First-principles data

1. WMoS2Se2 in P-6m2, V_W× center, periodic cell with 24 atoms: DFT (LDA) (remark: doubtful) net spin moment of the cell 0.000 μB
2. SnHfSiO6 in P2: PBE0@PBE computed band gap 6.03 eV
3. Ag3IBr2 in P-3m1, neutral Ag vacancy (next to 6 Br), 24-atom cell: DFT (PBE) mean outward shift of the defect site's first shell of neighbours 0.086 Å, largest shift of a host atom 0.086 Å
4. InGa5Te6 in Cm: optB88-vdW hole mass (harmonic mean over directions) 0.371 m_e
5. SrGaAl2As in P3m1: vdW-DF density of states within about 0.4 eV of the Fermi level 0.233 states/eV per atom
6. LuSc2TaO7 in C2221: PBE0 (remark: doubtful: it includes the strain energy of another functional's geometry) energy of mixing from Lu3TaO7 and Sc3TaO7 in the C2221 structure -29.79 meV/atom
7. ordered GaAs0.5Sb0.5 in P3m1: DFT (PBEsol) density of states within about 0.4 eV of the Fermi level 0.050 states/eV per atom
8. Nb2W2Al11Zn in Immm, middle dopant–dopant configuration: DFT (r2SCAN) shortest distance between the two Zn atoms 3.803 Å
9. FeCoPtNi in R3m: DFT (PBEsol) magnetic moment 1.39 μB/atom [expt.: Fe0.25Co0.25Ni0.25Pt0.25 (alloy, Fm-3m): saturation moment per atom = 1.464 μB (magnetization isotherm at 50 K)]
10. Na2CuTiS4 in P-6m2, Nb substituting for Ti, 1 in 4: AM05 (remark: doubtful: it includes the strain energy of another functional's geometry) substitution energy 0.71 eV
11. CdCl2 in R-3m, sheet, 4 layers: hybrid DFT (HSE06) computed band gap 4.82 eV [expt.: bulk CdCl2 (R-3m): band gap = 6.4 eV (single crystal, near-normal-incidence reflectance)]
12. matlockite (PbFCl) in P4/nmm, (100) surface, 4.1 Å film: DFT (PBEsol) mean distance to the nearest neighbour 2.478 Å, distance between the film's outermost nuclei 2.538 Å, shortest distance between two atoms 2.307 Å